Formula  Symmetry  Case  Theory  Remark  Result  experimental value
NaNi7Bi  P4/nmm  -  r2SCAN+rVV10  -  average surface energy of the equilibrium crystal shape 0.82 J m-2; area fraction of the dominant facet family in the Wulff shape 65 %; flatness of the minimum-surface-energy crystal shape 3.6; elongation of the Wulff shape 1; ECS sphericity 0.70; formation energy of a 5 nm nanoparticle 0.135 eV per atom  -
Cs₂Sc₄O₇  P2₁/c  -  r2SCAN+rVV10  -  ΔHf -3.33 eV per atom  -
Sc2CS  P63/mmc  -  DFT-r2SCAN  -  mass per unit volume 3.62 g/cm3; ΔE vs. competing phases 7 meV/atom; crystal binding energy relative to isolated atoms 6.20 eV per atom  -
Li₂WO₄ (lithium tungsten oxide)  Fd3̄m  -  DFT-r2SCAN  -  mass per unit volume 5.78 g/cm3; ΔE vs. competing phases 19 meV/atom; crystal binding energy relative to isolated atoms 5.62 eV per atom  -
Hg₁₁Te₁₃  P4̄2m  no spin  r2SCAN+rVV10  -  ΔHf -0.05 eV per atom  -
AcO  P3̄m1  (011̄2) surface plane  r2SCAN+rVV10  -  specific surface energy 0.87 J m-2  -
Ni₃InN  Cmcm  -  DFT-r2SCAN  -  ΔHf 0.01 eV per atom  -
Ti₄Al₂ON  P3̄m1  (0001) surface plane  DFT-r2SCAN  -  specific surface energy 1.86 J m-2  -
Th7Zr3O20  P-1  -  DFT-HSE06  -  calculated minimum direct energy gap 5.88 eV  -
CaNi₈Zn₄  I4/mmm  (100) surface plane, no spin  DFT-r2SCAN  -  specific surface energy 1.60 J m-2  -
In₂Se₅  C2/m  (201̄) surface plane  r2SCAN+rVV10  -  IP 5.63 eV  -
Li₂GaRhTi₂O₈  P2₁2₁2₁  (010) surface plane, on: cation  r2SCAN+U  -  H₂O adsorption energy (ΔE_ads) at a cationic metal or metalloid center -1.15 eV; NH₃ adsorption energy (ΔE_ads) at a cationic metal or metalloid center -1.62 eV; E_ads(H₂O) − E_ads(NH₃) on a metal or metalloid ion 0.47 eV  -
K₈Mg₇InOF₂₃  P4mm  -  r2SCAN+rVV10  -  volume per atom 12.8 Å3/atom  -
Be₂GaGeSiN₅  C222  -  a fit to the RPA's screening (on r2SCAN's bands)  -  range-separation parameter of the model dielectric function 1.46 Å⁻¹  -
HfFeSn  P6₃mc  -  DFT-r2SCAN  -  magnetic moment per atom 0.00 μB/atom  -
ZrZnGa22As24  I-4m2  (116) surface  DFT-r2SCAN  on the ZrZnGa10As12 side of (116), with the saddle 0.11 eV below the gas  dissociative adsorption barrier of gas-phase H₂ (r2SCAN) 0 eV  -
ScNiAl  Pnma  -  DFT-r2SCAN  -  average vacancy-set energy 1.90 eV  -
BeSiAs₂  Pna2₁  (110) surface plane  DFT-r2SCAN  may be polar  specific surface energy 0.93 J m-2  -
FeCoAl₂  I4/mmm  (213) surface plane  DFT-r2SCAN  -  electron work function 4.51 eV  -
Ni₄RuAlTe₂  I4/mmm  -  DFT-r2SCAN  -  ΔHf -0.27 eV per atom  -
CsAgHg2Si2Te6  P-1  -  r2SCAN+rVV10  -  magnetic moment per atom 0.00 μB/atom  -
Ir₄B₅  P6₃/mmc  -  DFT-r2SCAN  -  ΔHf -0.17 eV per atom  -
MgFe₂O₄ (magnesium ferrite)  Imma  -  DFT-r2SCAN  -  mass per unit volume 4.58 g/cm3; ΔE vs. competing phases -21 meV/atom; crystal binding energy relative to isolated atoms 5.27 eV per atom  MgFe2O4 (spinel, Fd-3m): density 4.52 g/cm³ (given as specific gravity)
Ta₃NbW₂Re₄  I4/mmm  (102) surface plane  DFT-r2SCAN  -  specific surface energy 3.62 J m-2  -
PrOs₂B₂  Fddd  -  DFT-r2SCAN  -  volume per atom 15.2 Å3/atom  -
Li₂GaAlTe₂Se₂  Pc  -  HSE06+D3  -  magnetic moment per atom 0.00 μB/atom  -
CuPF6  R-3  -  r2SCAN+rVV10  -  calculated band gap 1.61 eV  -
Pt3Cd7  Imm2  -  DFT-r2SCAN  -  ΔHf -0.30 eV per atom  -
tsumgallite (gallium oxide hydroxide)  -  -  r2SCAN+rVV10  -  ΔHf -1.78 eV per atom  formation enthalpy -705.1 kJ/mol (powder, from solubility measurements and heat-capacity entropy)
Ag₁₆InB₁₅O₃₂  P1  -  r2SCANh  -  calculated band gap 2.22 eV  -
Ti9Pt7N2  Pm-3m  -  DFT-PBEsol  the magnetic order is undecided  magnetic moment per atom 0.06 μB/atom  -
MgAl₂Te₄  I4̄  -  r2SCAN+rVV10  -  mass per unit volume 4.33 g/cm3; ΔE vs. competing phases -19 meV/atom; crystal binding energy relative to isolated atoms 3.45 eV per atom  -